Formula	Space group	Case	Theory	Remark	Result	expt.
Ga₂InS₃	C2/m, no. 12	-	r2SCAN+D3(BJ)	-	electron band mass 0.35 m₀	-
Pt₅SbSc	P4/mmm, no. 123	at 3 GPa	LDA	-	mean density of states in a window of roughly ±0.2 eV centred on EF 0.165 states/eV per atom	-
Zr2TiCN2	P3m1	+1.2% shear strain between [0001] and [1-100]	BLYP	-	mean density of states in a window of roughly ±0.2 eV centred on EF 0.338 states/eV per atom	-
Ba2LaNbO6	C2/m	+3% shear strain between [010] and [100]	HSE06	-	theoretical min. direct gap 4.746 eV; energy relative to the unstrained structure 1.484 meV/atom; shear component of the stress tensor 1.057 GPa	-
Ag₂AuTe₂	C2/m, no. 12	-	r2SCAN-L	-	mean density of states in a window of roughly ±0.2 eV centred on EF 0.249 states/eV per atom	-
C₄H₁₂Br₄FeAs	F4̄3m, no. 216	+3% shear strain between [001] and [110]	r2SCAN+D3(BJ)	-	harmonic mean of the directional hole effective masses 1.166 m₀; highest spin magnetic moment among all atomic sites 3.859 μ_B; energy relative to the unstrained structure 0.202 meV/atom; shear component of the stress tensor 0.141 GPa	-
Cu₃NiPdSc	R3m, no. 160	+0.5% biaxial strain in the (0001) plane	PET-OMat-S (machine-learned potential)	-	energy relative to the unstrained structure 0.463 meV/atom; average in-plane stress (σxx + σyy)/2 (tensile > 0) 1.104 GPa	-
Mg2Zn2Se3Te	P3m1	on the lattice of Cd2Zn2Se3Te	PBEsol	-	c33 88.43 GPa; c44 14.63 GPa; polycrystalline Poisson's ratio ν (Hill average) 0.317; longitudinal sound speed in the polycrystalline material 4.021 km/s; polycrystalline shear wave velocity 2.080 km/s; elastic Debye temperature θD 232.6 K	-
Ge₃In₄Sr	P4/mmm, no. 123	-	revTPSS	-	mean density of states in a window of roughly ±0.2 eV centred on EF 0.419 states/eV per atom	-
Tl2WBr6	Fm-3m	-	r2SCAN+SOC	-	atomic volume 31 Å^3/atom	-
Ca₂NPPb	P4/mmm, no. 123	-	r2SCAN	-	atomic volume 22 Å^3/atom	-
AuCu₄In	C2/m, no. 12	-	vdW-DF-C09	-	E_f 0.0 eV/atom	-
WPtSe4	C2/m	-	r2SCAN+rVV10	-	mean density of states in a window of roughly ±0.2 eV centred on EF 0.454 states/eV per atom	-
IrMnZn₄	C2/m, no. 12	-	PET-OMat-S (machine-learned potential)	-	bulk modulus B0 129 GPa	-
Br₃GeH₄N	R3, no. 146	-	rev-vdW-DF2	doubtful: it relaxed to a cell whose proportions differ from the given one's by over 8%	bulk modulus B0 11 GPa	-
PdSeSi	Pca2₁, no. 29	-	PBEsol	doubtful: the gap is so narrow that the bands may be crossed or inverted	theoretical min. direct gap 0.621 eV	-
In3Al2B3P8	P222	+2% biaxial strain in the (010) plane, other dimensions held	M08-HX	-	theoretical min. direct gap 3.322 eV	-
MgAg2SnTe4	Ama2	-	PBEsol	-	ΔE relative to the I4̄ configuration 4.104 meV/atom	-
Au₂PtTi₃	P4/mmm, no. 123	-	r2SCAN	-	atomic volume 17 Å^3/atom	-
C2H6N10O2	P-1	at 4.5 GPa	rVV10	doubtful: two programs disagree under rVV10	harmonic mean of the directional hole effective masses 2.451 m₀	-
Ag₂Cs₂Se₄Zr	C222, no. 21	C222 order with 100% unlike pairs	PBEsol	-	atomic volume 31 Å^3/atom	-
Be₂HgSTe₄Zn₂	P1, no. 1	-	PBEsol	-	electron band mass 0.14 m₀	-
GeNiZr	P4/nmm, no. 129	-	r2SCAN	-	optical reflectivity at a wavelength of 589 nm 51.86 %; real refractive index (589 nm) 2.906; k at 589 nm 2.981; real refractive index (193 nm) 1.963; k at 193 nm 2.377	-
magnesium cyanamide	R3̄m, no. 166	-1% uniaxial strain along [0001]	TM	-	harmonic mean of the directional hole effective masses 1.155 m₀; energy relative to the unstrained structure 1.286 meV/atom; σ_uniaxial (tensile > 0) -3.681 GPa	-
FeO₆Pb₂Zn	R3, no. 146	on the lattice of FeZnSn2O6	HSE06	-	net spin moment 0.4 Bohr magnetons per atom	-
Fe₃Hf₄Mn	P4/mmm, no. 123	at 2 GPa	optPBE-vdW	-	atomic volume 15 Å^3/atom	-
half-Heusler HfPbPt	F4̄3m, no. 216	-	r2SCAN	-	polycrystalline Poisson's ratio ν (Hill average) 0.315; longitudinal sound speed in the polycrystalline material 3.893 km/s; polycrystalline shear wave velocity 2.022 km/s; elastic Debye temperature θD 240.0 K	-
copper peroxide	R3̄m, no. 166	-	rev-vdW-DF2	-	mean density of states in a window of roughly ±0.2 eV centred on EF 0.928 states/eV per atom; average band velocity magnitude at EF 2.196 10⁵ m/s; energy relative to the Cmcm phase 8.09 meV/atom	-
Ag₃Al₆CoNi₂	Pm, no. 6	-	HSE06	-	atomic volume 14 Å^3/atom	-
MgCu2SiSe4	I-42m	-	HSE06	-	atomic volume 22 Å^3/atom	MgCu2SiSe4 (Pmn21): volume = 21.98 Å³/atom (293 K, diffraction)
indium(III) nitride	-	+0.75% biaxial strain in the (0001) plane	PET-OMat-S (machine-learned potential)	-	energy relative to the unstrained structure 1.234 meV/atom; average in-plane stress (σxx + σyy)/2 (tensile > 0) 1.619 GPa	-
Al₅AsGa₃P₇	R3m, no. 160	-0.75% biaxial strain in the (0001) plane	TM	-	theoretical electronic band gap 1.4 eV	-